When L12 Ag3Au is calculated with DFT-PBEsol (remark: doubtful), the average Fermi velocity is 10.47 10⁵ m/s.

When the Ru-Ni-Cu compound Ru2Ni2Cu (#12) ((100)-plane biaxial strain: -0.8%) is calculated with DFT-PBEsol, the maximum first-shell bond length around nickel is 2.622 Å and the perpendicular strain ε_⊥ along the (100) normal is 0.811 %.

We ran MACE-MPA-0 (machine-learned potential) on 2H-copper gallium oxide and found that its c44 is 26.58 GPa, its Voigt-Reuss-Hill Poisson ratio ν_VRH is 0.329, its longitudinal wave velocity of the polycrystalline aggregate is 5.764 km s⁻¹, its aggregate shear-wave velocity V_S is 2.912 km s⁻¹ and its elastic Debye temperature θ_D is 431.0 K.

When TiSn3S4Te4 (C2/m) (+3.6% shear strain between [100] and [010]) is calculated with LAK, the electronic density of states near the Fermi level (within about 0.4 eV) is 0.318 states/eV per atom.

We ran RPBE on wurtzite gallium arsenide (#186) (remark: without LO-TO splitting) and found that its highest-frequency Γ mode without LO–TO splitting is 246 cm^-1. Experiment gives GaAs (P63mc) a highest zone-centre phonon of 267 cm⁻¹ (nanostructure, Raman scattering at room temperature).

We ran DFT-PBE on ordered Ga0.5In0.5N (#156) and found that its lowest ω_opt(Γ) (< 0 if imaginary) is 105.5 cm^-1.

When ordered Ba0.5Sr0.5ZrS3 (#187) is calculated with PET-OMat-S (machine-learned potential), the volume per atom is 25.3 Å³ per atom.

When Mg (Fm-3m) is calculated with DFT-PBE, the mass per unit volume is 1.756 g/cm^3, the ⟨d_NN⟩ is 3.191 Å, the length of lattice vector a is 4.513 Å and the avg. NN distance at the Mg site (12 neighbors) is 3.191 Å. Experiment gives Mg (P63/mmc) a density of 1.74 g/cm³ (cast).

We ran DFT-PBEsol on MoSi3C4 (#156) and found that its bulk modulus B is 221 GPa.

When ordered Ga2P0.5Sb0.5Bi (#121) (1 GPa) is calculated with DFT-PBEsol, the length of lattice vector a is 5.994 Å, the c lattice constant is 12.04 Å, the mass per unit volume is 6.522 g/cm^3, the ⟨d_NN⟩ is 2.494 Å, the smallest first-neighbour distance of bismuth is 2.681 Å and the maximum first-shell bond length around bismuth is 2.681 Å.

When the Ni-Ru compound NiRu (#123) is calculated with MACE-MPA-0 (machine-learned potential), the volume per atom is 12.5 Å³ per atom.

When Sr4Bi3 (I-43d) (+2.4% uniaxial strain along [111]) is calculated with DFT-PBEsol, the volume per atom is 36.4 Å³ per atom. In experiments on unstrained Sr4Bi3 (I-43d), the volume is 36.81 Å³/atom (diffraction).

When WMo3S5Se3 (Pm) is calculated with GFN1-xTB (tight binding) (remark: doubtful: it relaxed to a cell whose proportions differ from the given one's by over 8%), the lowest ω_opt(Γ) (< 0 if imaginary) is 17.91 cm^-1.

We ran DFT-PBEsol on an ultrathin sheet of NbMoSe3Te and found that its electronic density of states near the Fermi level (within about 0.2 eV) is 0.739 states/eV per atom.

When ordered Ge0.5Si0.5C (#187) (-0.5% [0001] uniaxial strain) is calculated with PBEsol+D3(BJ)-ATM (remark: without LO-TO splitting), the highest-frequency Γ mode without LO–TO splitting is 938 cm^-1.

When tin silicide (SnSi11) (#21) (3 GPa) is calculated with DFT-r2SCAN, the volume per atom is 15.9 Å³ per atom.

When an ultrathin sheet of indium(III) chloride is calculated with PET-MAD-S 1.6 (machine-learned potential), the lowest ω_opt(Γ) (< 0 if imaginary) is 66.85 cm^-1.

When ordered W0.25Mo0.75S1.5Se0.5 (#6) is calculated with PET-OMat-S+D3(BJ) (machine-learned potential), the volume per atom is 18.1 Å³ per atom.

We ran PET-MAD-S 1.6 (machine-learned potential) on ordered Zr0.5Ti0.5O2 (#115) (12 GPa) and found that its lowest ω_opt(Γ) (< 0 if imaginary) is -153.6 cm^-1.

We ran DFT-PBEsol on GeBi3SbTe7 (#156) and found that its electron effective mass m* is 0.11 m₀.

We ran PBE+U on the Gd-Y-Zn compound Gd3Y2Zn2 (#194) and found that its formation energy from the elements is -0.12 eV atom⁻¹.

We ran PET-OMAD-S+D3(BJ) (machine-learned potential) on antimony telluride (#166) (-0.75% [11-20] uniaxial strain) (remark: without LO-TO splitting) and found that its highest-frequency Γ mode without LO–TO splitting is 164 cm^-1. Measurements on unstrained Sb2Te3 (rhombohedral, R-3m) find a highest zone-centre phonon of 165 cm⁻¹ (Raman spectroscopy).

We ran PET-MAD-S 1.6 (machine-learned potential) on Zn2STe (P3m1) (remark: without LO-TO splitting) and found that its highest-frequency Γ mode without LO–TO splitting is 291 cm^-1.

We ran CHGNet 0.3.0 (machine-learned potential) on Ge5Sn (I-4m2) (remark: doubtful: it relaxed to a cell whose proportions differ from the given one's by over 8%) and found that its volume per atom is 25.9 Å³ per atom.

We ran PBE+D3(BJ) on Mo2PSe2 (#166) and found that its volume per atom is 18.2 Å³ per atom.

We ran DFT-PBE on zinc-blende CrSb (F-43m) and found that its electronic density of states near the Fermi level (within about 0.4 eV) is 0.484 states/eV per atom, its spin polarization near E_F is 98.34 %, its highest spin magnetic moment among all atomic sites is 3.210 μ_B and its ΔE (vs. P63/mmc phase) is 501.0 meV atom⁻¹. In experiments on CrSb (P63/mmc), the ordered moment is 2.7 μB (for Cr, 298 K, neutron diffraction).

We ran GLLB-SC on ordered Mg0.5Hg0.5S (#160) and found that its electron effective mass m* is 0.16 m₀.

When ordered Mg0.5Cd0.5PbO2 (#6) (shear strain of +3.6% between the [001] and [010] directions) is calculated with DFT-PBE, the low-frequency dielectric constant is 11.5.

We ran B3LYP on gold cobalt gallium sulfide (AuCo4GaS8) (#216) (2 GPa) and found that its theoretical lowest direct bandgap is 2.022 eV.

We ran DFT-PBEsol on potassium cadmium antimonide (KCdSb) (#129) (-0.75% [110] uniaxial strain) and found that its strain energy is 0.194 meV atom⁻¹ and its uniaxial stress (+ tensile, − compressive) is -0.271 GPa.

When the W-Ir-Pt compound W2IrPt (#25) ((100)-plane biaxial strain: -2.25%) is calculated with optB88-vdW, the electronic density of states near the Fermi level (within about 0.2 eV) is 0.551 states/eV per atom, the average Fermi velocity is 4.876 10⁵ m/s, the strain energy is 31.63 meV atom⁻¹ and the mean biaxial stress (tension positive) is -15.24 GPa.

When titanium vanadium nitride (Ti4VN5) (#166) is calculated with MACE-MPA-0 (machine-learned potential) (remark: without LO-TO splitting), the highest-frequency Γ mode without LO–TO splitting is 549 cm^-1.